Computed values

* Mg3(BO3)2 [R-3c]: DFT-r2SCAN atomic volume 9.2 Å³ per atom; vs expt.: Mg3(BO3)2 (Pnnm): volume 9.29 Å³/atom (diffraction)
* panichiite ((NH4)2SnCl6): r²SCAN+rVV10 average net Bader charge per N atom -1.13 e, average net Bader charge per H atom 0.50 e, average net Bader charge per Sn atom 2.14 e, average net Bader charge per Cl atom -0.64 e
* TaMnCoAl [F-43m, No. 216]: DFT-r2SCAN electron band mass 1.60 mₑ
* Ba3Mg2In4 [C2/m, No. 12]: DFT-r2SCAN average net Bader charge per Ba atom 1.18 e, average net Bader charge per Mg atom 1.11 e, average net Bader charge per In atom -1.44 e
* TaFeB3 [Cmcm, No. 63]: DFT-r2SCAN E_f -0.53 eV atom⁻¹
* α-LaSc3(BO3)4: DFT-r2SCAN calculated volume deformation potential of the minimum direct band gap -5.46 eV, bulk modulus 146 GPa
* Sr3O2(AsO4) [Cmc21, No. 36]: DFT-r2SCAN d_NN(As–O) 1.69 angstrom, d_NN(Sr–O) 2.37 angstrom
* AgCuF6 [P312, No. 149]: r²SCAN shifted to the HSE06 gap refractive index n (λ → ∞) 2.28, electronic contribution to the dielectric constant 5.21, n(589 nm) 2.58, optical anisotropy Δn in the long-wavelength limit 0.156, birefringence value (Δn) at λ = 589 nm 0.226, direct absorption edge (α = 1 μm⁻¹) 2.95 eV
* BaMg12 [I4/mmm]: DFT-r2SCAN real permittivity ε′ at 633 nm -25, imaginary part of the relative permittivity at 633 nm 15
* ScCo6Si4 [P-6m2, No. 187]: DFT-r2SCAN logarithmic volume derivative of the magnetic moment 7.68, bulk modulus 196 GPa
* SrPtAl [P213]: DFT-r2SCAN zz component of the Sr electric-field-gradient tensor in its principal axis system 0.17 ×10²¹ V/m², asymmetry parameter η of the Sr EFG tensor 0.00, magnitude of e²qQ/h at the Sr site 1.23 MHz, maximum strontium nuclear quadrupole resonance (NQR) frequency 0.206 MHz, zz component of the Al electric-field-gradient tensor in its principal axis system 4.59 ×10²¹ V/m², asymmetry parameter η of the Al EFG tensor 0.00
* Sr2PtBiN [P4/mmm, No. 123]: r²SCAN+rVV10 small-sphere absorption in water over the 400–700 nm range 21 μm²/μm³, small-sphere absorption in water over the 700–1350 nm range 3.0 μm²/μm³